Simulation summary

r²SCAN gives TiPdPtCu (space group I-4m2) a L* value of 80, a CIELAB red-green coordinate a* of -1, a b* coordinate in CIELAB colour space of 3 and a C* of 3.
r²SCAN predicts that triclinic Y₁₃Co₂ (space group P1̄, no. 2) has a C44 of 27.1 GPa, a C55 of 22.8 GPa, a C66 of 22.7 GPa, a C14 of 4.6 GPa, a C15 of -3.3 GPa and a C16 of 4.1 GPa.
r2SCAN+U predicts that monoclinic CaMnF₅ (space group P2₁/c, no. 14) has a V/N of 14.2 Å³ per atom. Experimentally, CaMnF5 (P2/c) has a volume of 14.28 Å³/atom (293 K, diffraction).
r2SCAN+rVV10 shifted to the HSE06 gap predicts that triclinic C₅H₅O₃N (space group P1̄, no. 2) has a threshold energy for direct absorption of 1 per micrometer of 4.70 eV, a theoretical absorption onset relative to the band gap of 0.14 eV, a threshold energy for direct absorption of 10 per micrometer of 4.75 eV, a direct absorption coefficient at 589 nm of 0.00 per μm and a photovoltaic efficiency limit of a 0.5 μm film from direct optical transitions of 0.0 %.
r²SCAN predicts that β-LiAsSe₂ has a ΔH_f of -0.64 eV/atom.
HSE gives rhombohedral Li₄Sc₃PaS₈ (space group R3̄m, no. 166) a theoretical energy gap of 0.00 eV.
r²SCAN predicts that monoclinic CaNb₄O₈ (space group Cm, no. 8) has a mean Bader atomic volume of calcium of 11.5 Å^3, a mean Bader atomic volume of niobium of 11.9 Å^3 and a mean Bader atomic volume of oxygen of 12.6 Å^3.
HSE predicts that monoclinic InZrI₆ (space group C2, no. 5) has a theoretical energy gap of 0.39 eV.